Within r²SCAN, Zn2Au2Pd in R-3m, #166 is found to have a N(E) within ~0.2 eV of EF of 0.221 states/eV per atom.

UIr3B2 in P6/mmm (+1% uniaxial strain along [0001]) was studied in r²SCAN, where its N(E) within ~0.2 eV of EF equals 0.455 states/eV per atom, its degree of spin polarisation around EF equals 49.47 %, its maximum local spin moment equals 2.097 Bohr magnetons, its strain energy equals 1.127 meV/atom and its σ (uniaxial, tension positive) equals 3.003 GPa.

Within BLYP, Ag2Sr2PSb in P-6m2, #187 is found to have a N(E) within ~0.2 eV of EF of 0.042 states/eV per atom.

AuPt in R-3m, #166 was studied in WC, where its N(E) within ~0.2 eV of EF equals 0.611 states/eV per atom and its Fermi-surface average of vF equals 6.288 10⁵ m/s.

Within PBEsol, Ni4RhTa in F-43m, #216 ((111) biaxial strain, ε = +2%) is found to have a N(E) within ~0.2 eV of EF of 1.149 states/eV per atom, a strain energy of 12.89 meV/atom and a mean in-plane stress (negative in compression) of 8.338 GPa.

Cu3Cr in Pmmn, #59 ((001) biaxial strain, ε = -2%) was studied in PBEsol, where its N(E) within ~0.2 eV of EF equals 0.588 states/eV per atom, its maximum local spin moment equals 2.874 Bohr magnetons, its strain energy equals 7.982 meV/atom and its mean in-plane stress (negative in compression) equals -5.070 GPa.

Pd4CeCa3 in P4/mmm, #123 was studied in WC, where its N(E) within ~0.2 eV of EF equals 1.166 states/eV per atom, its degree of spin polarisation around EF equals 48.30 % and its maximum local spin moment equals 0.475 Bohr magnetons.

Within rMS-RPBEl, Ti in P6/mmm, #191 (+1% strain applied along the [0001] axis) (remark: doubtful: the average over energy may be far from the value at the Fermi level itself, and can even change the other way) is found to have a N(E) within ~0.2 eV of EF of 0.879 states/eV per atom.

Sn2CoLa6 in P-62m, #189 ((0001) biaxial strain, ε = +0.75%) was studied in HSE06, where its N(E) within ~0.2 eV of EF equals 1.013 states/eV per atom, its strain energy equals 0.769 meV/atom and its mean in-plane stress (negative in compression) equals 0.570 GPa.

Ta2HfTe6 in C2/m, #12 (under an applied pressure of 3 GPa) was studied in rev-vdW-DF2, where its N(E) within ~0.2 eV of EF equals 0.539 states/eV per atom.

Within r2SCAN+D3(BJ), Hf3Te2 in I4/mmm (+0.75% uniaxial strain along [100]) is found to have a N(E) within ~0.2 eV of EF of 0.398 states/eV per atom, a strain energy of 0.368 meV/atom and a σ (uniaxial, tension positive) of 0.700 GPa.

Within LDA, FeI4 in I-42m, #121 is found to have a N(E) within ~0.2 eV of EF of 0.822 states/eV per atom, a degree of spin polarisation around EF of 48.84 % and a maximum local spin moment of 2.971 Bohr magnetons.

RhPdNi2Ge2 in P4mm was studied in PBEsol, where its N(E) within ~0.2 eV of EF equals 0.393 states/eV per atom.

When Cu2USi2 (I4/mmm) is measured, the ordered moment is 2 μB (for U, neutron powder diffraction). Cu2USi2 in P4/nmm, #129 was studied in PBEsol, where its N(E) within ~0.2 eV of EF equals 1.527 states/eV per atom, its degree of spin polarisation around EF equals 79.04 % and its maximum local spin moment equals 1.963 Bohr magnetons.

GaCdTiMg in Pmmm, #47 ((010) biaxial strain, ε∥ = -1.5%, ε⊥ = 0) was studied in PBEsol, where its N(E) within ~0.2 eV of EF equals 0.469 states/eV per atom, its Fermi-surface average of vF equals 4.279 10⁵ m/s, its strain energy equals 5.996 meV/atom and its mean in-plane stress (negative in compression) equals -3.418 GPa.

Hf2ReS3Se3 in Cm (+1% biaxial strain in the (001) plane, other dimensions held) was studied in r2SCAN+D3(BJ), where its N(E) within ~0.2 eV of EF equals 0.165 states/eV per atom, its strain energy equals 1.488 meV/atom and its mean in-plane stress (negative in compression) equals 1.083 GPa.

MnRhTe in F-43m was studied in SOGGA, where its N(E) within ~0.2 eV of EF equals 0.408 states/eV per atom, its Fermi-surface average of vF equals 5.026 10⁵ m/s, its degree of spin polarisation around EF equals 95.27 %, its VRH shear modulus G equals 29.22 GPa, its aggregate Young's modulus Y (VRH) equals 81.74 GPa and its single-crystal elastic constant C11 equals 163.8 GPa.

TiSi in Cmmm (+1% uniaxial strain along [001]) was studied in SG4, where its N(E) within ~0.2 eV of EF equals 0.534 states/eV per atom, its Fermi-surface average of vF equals 4.367 10⁵ m/s, its strain energy equals 0.777 meV/atom and its σ (uniaxial, tension positive) equals 1.823 GPa.

Within r2SCAN+SOC, Ru7Ti2 in Fmmm, #69 (+1.5% strain applied along the [001] axis) is found to have a N(E) within ~0.2 eV of EF of 1.206 states/eV per atom.

V2B in I4/mcm was studied in PBEsol, where its N(E) within ~0.2 eV of EF equals 0.609 states/eV per atom.

Within TPSS, fcc Ta is found to have a N(E) within ~0.2 eV of EF of 1.226 states/eV per atom and a Fermi-surface average of vF of 5.540 10⁵ m/s.

Within LDA, In2AuAg3Ba3 in Cm, #8 ((100) biaxial strain, ε = -1%) is found to have a N(E) within ~0.2 eV of EF of 0.665 states/eV per atom.

Within PBEsol, MoScCa2O6 in C2/m, #12 is found to have a N(E) within ~0.2 eV of EF of 0.396 states/eV per atom.

Ga3CoHf4 in Pmm2, #25 was studied in r²SCAN, where its N(E) within ~0.2 eV of EF equals 0.577 states/eV per atom.